Computed values

Fe6 Ge5 [C2/m]
functional: r2SCAN
maximum magnetic moment on an individual atom: 2.51 Bohr magnetons
Js: 1.02 T
modulus of the electron spin polarization P(EF): 28 %
ferromagnetic stabilization energy relative to the lowest competing magnetic order: 21 meV per magnetic atom

Cl4 Co1 Tl2 [Pnma]
functional: r²SCAN+U+rVV10
maximum magnetic moment on an individual atom: 2.56 Bohr magnetons
Js: 0.00 T
ferromagnetic stabilization energy relative to the lowest competing magnetic order: -1 meV per magnetic atom

Cu1 Mn2 S4 [Fd3̄m]
functional: r2SCAN
maximum magnetic moment on an individual atom: 3.53 Bohr magnetons
Js: 0.67 T
modulus of the electron spin polarization P(EF): 100 %
ferromagnetic stabilization energy relative to the lowest competing magnetic order: 30 meV per magnetic atom

Eu2 H6 Li1 Mg1 [P4/mmm]
functional: r2SCAN
maximum magnetic moment on an individual atom: 6.85 Bohr magnetons
Js: 1.55 T
modulus of the electron spin polarization P(EF): 78 %
ferromagnetic stabilization energy relative to the lowest competing magnetic order: 45 meV per magnetic atom

C1 Cr1 Ga1 V1 [P6₃mc]
functional: r2SCAN
maximum magnetic moment on an individual atom: 1.71 Bohr magnetons
Js: 0.00 T
modulus of the electron spin polarization P(EF): 0.0 %
ferromagnetic stabilization energy relative to the lowest competing magnetic order: -93 meV per magnetic atom

Fe1 Ir2 Na1 O8 [C2/c]
functional: r²SCAN+U
maximum magnetic moment on an individual atom: 3.83 Bohr magnetons
Js: 0.00 T
ferromagnetic stabilization energy relative to the lowest competing magnetic order: -70 meV per magnetic atom

Ca2 Mn1 N4 Ti1 [R3̄m]
functional: r2SCAN
remark: the magnetic order is undecided
maximum magnetic moment on an individual atom: 2.79 Bohr magnetons
Js: 0.39 T
ferromagnetic stabilization energy relative to the lowest competing magnetic order: 0.0 meV per magnetic atom

LiLa2RuO6 [P21/c]
functional: r2SCAN
maximum magnetic moment on an individual atom: 1.55 Bohr magnetons
Js: 0.00 T
ferromagnetic stabilization energy relative to the lowest competing magnetic order: -16 meV per magnetic atom
lab value: ordered moment = 2.2 μB (powder, for Ru, neutron diffraction)

MnAlO(PO4) [C2/m]
functional: r2SCAN
maximum magnetic moment on an individual atom: 4.02 Bohr magnetons
Js: 0.00 T
ferromagnetic stabilization energy relative to the lowest competing magnetic order: -48 meV per magnetic atom

Fe2 O8 V3 [Cmc2₁]
functional: r²SCAN+U
maximum magnetic moment on an individual atom: 3.97 Bohr magnetons
Js: 0.00 T
ferromagnetic stabilization energy relative to the lowest competing magnetic order: -39 meV per magnetic atom

Lu1 Mn3 Rh4 [Im3̄m]
functional: r2SCAN
maximum magnetic moment on an individual atom: 3.93 Bohr magnetons
Js: 1.30 T
modulus of the electron spin polarization P(EF): 33 %
ferromagnetic stabilization energy relative to the lowest competing magnetic order: 16 meV per magnetic atom

Mn2 Na4 Pb5 Te9 [I4/mmm]
functional: r2SCAN
maximum magnetic moment on an individual atom: 4.17 Bohr magnetons
Js: 0.00 T
ferromagnetic stabilization energy relative to the lowest competing magnetic order: -202 meV per magnetic atom

H2 Mn1 O4 Si1 [P4₂cm]
functional: PBE
maximum magnetic moment on an individual atom: 3.92 Bohr magnetons
Js: 0.00 T
ferromagnetic stabilization energy relative to the lowest competing magnetic order: -24 meV per magnetic atom

Ge6 Lu1 Mn6 [P6/mmm]
functional: PBE
maximum magnetic moment on an individual atom: 2.05 Bohr magnetons
Js: 0.00 T
modulus of the electron spin polarization P(EF): 0.0 %
ferromagnetic stabilization energy relative to the lowest competing magnetic order: -7 meV per magnetic atom
lab value: ordered moment = 2.12 μB (for Mn, 2 K, neutron powder diffraction)

CoFe3O6 [Cm]
functional: HSE06
maximum magnetic moment on an individual atom: 3.95 Bohr magnetons
Js: 0.00 T
ferromagnetic stabilization energy relative to the lowest competing magnetic order: -186 meV per magnetic atom

F3 Ni1 [P321]
functional: r²SCAN+U
maximum magnetic moment on an individual atom: 1.61 Bohr magnetons
Js: 0.26 T
ferromagnetic stabilization energy relative to the lowest competing magnetic order: 3 meV per magnetic atom

BiMn5Te8 [P3m1]
functional: r²SCAN+rVV10
maximum magnetic moment on an individual atom: 4.45 Bohr magnetons
Js: 0.00 T
ferromagnetic stabilization energy relative to the lowest competing magnetic order: -124 meV per magnetic atom

LiCuFe2Te4 [I-42m]
functional: r2SCAN
maximum magnetic moment on an individual atom: 3.45 Bohr magnetons
Js: 0.00 T

H2 K2 Mn1 N2 [Ibam]
functional: r2SCAN
maximum magnetic moment on an individual atom: 3.76 Bohr magnetons
Js: 0.00 T
ferromagnetic stabilization energy relative to the lowest competing magnetic order: -322 meV per magnetic atom

AgFeCl3 [Cc]
functional: r²SCAN+rVV10
maximum magnetic moment on an individual atom: 3.47 Bohr magnetons
Js: 0.00 T
ferromagnetic stabilization energy relative to the lowest competing magnetic order: -61 meV per magnetic atom

Na1 O4 Ti2 [P1]
functional: r2SCAN
remark: the magnetic order is undecided
maximum magnetic moment on an individual atom: 0.39 Bohr magnetons
Js: 0.14 T
ferromagnetic stabilization energy relative to the lowest competing magnetic order: 0.0 meV per magnetic atom

Fe3 Si2 Te6 [P3̄1c]
functional: r2SCAN
remark: the magnetic order is undecided
maximum magnetic moment on an individual atom: 3.39 Bohr magnetons
Js: 0.16 T

Co3Ni [Pm-3m]
functional: PBE
maximum magnetic moment on an individual atom: 1.75 Bohr magnetons
Js: 1.52 T
modulus of the electron spin polarization P(EF): 75 %
ferromagnetic stabilization energy relative to the lowest competing magnetic order: 130.2 meV per magnetic atom

Ge1 P1 U1 [P4/nmm]
functional: r2SCAN
maximum magnetic moment on an individual atom: 1.75 Bohr magnetons
Js: 0.00 T
modulus of the electron spin polarization P(EF): 0.0 %
ferromagnetic stabilization energy relative to the lowest competing magnetic order: -13 meV per magnetic atom

Cd2 Co1 O6 W1 [P2₁/c]
functional: r²SCAN+U
maximum magnetic moment on an individual atom: 2.62 Bohr magnetons
Js: 0.00 T
ferromagnetic stabilization energy relative to the lowest competing magnetic order: -6 meV per magnetic atom

F1 O6 U3 [C2/m]
functional: r2SCAN
maximum magnetic moment on an individual atom: 1.63 Bohr magnetons
Js: 0.00 T

Fe7 K1 O11 [R3̄m]
functional: r²SCAN+U
maximum magnetic moment on an individual atom: 3.96 Bohr magnetons
Js: 0.54 T
ferromagnetic stabilization energy relative to the lowest competing magnetic order: -245 meV per magnetic atom

Pt3 Sc3 V2 [P6₃/mcm]
functional: r2SCAN
maximum magnetic moment on an individual atom: 1.78 Bohr magnetons
Js: 0.00 T
modulus of the electron spin polarization P(EF): 0.0 %
ferromagnetic stabilization energy relative to the lowest competing magnetic order: -88 meV per magnetic atom

Cr1 F3 K1 [Fmmm]
functional: r²SCAN+U
maximum magnetic moment on an individual atom: 3.12 Bohr magnetons
Js: 0.00 T
ferromagnetic stabilization energy relative to the lowest competing magnetic order: -19 meV per magnetic atom
lab value: Cr1 F3 K1 (C2/m): ordered moment = 3.34 μB (for Cr, at 10 K, by neutron diffraction, on a polycrystal)

Gd1 Ge2 Ta2 [I4/mmm]
functional: r2SCAN
maximum magnetic moment on an individual atom: 7.12 Bohr magnetons
Js: 0.85 T
modulus of the electron spin polarization P(EF): 24 %
ferromagnetic stabilization energy relative to the lowest competing magnetic order: 13 meV per magnetic atom

Al1 Mn6 Si2 V3 [Immm]
functional: r2SCAN
maximum magnetic moment on an individual atom: 3.32 Bohr magnetons
Js: 1.00 T
modulus of the electron spin polarization P(EF): 60 %

Fe3 O12 Y4 [C2]
functional: r²SCAN+U
maximum magnetic moment on an individual atom: 4.06 Bohr magnetons
Js: 0.10 T
ferromagnetic stabilization energy relative to the lowest competing magnetic order: -21 meV per magnetic atom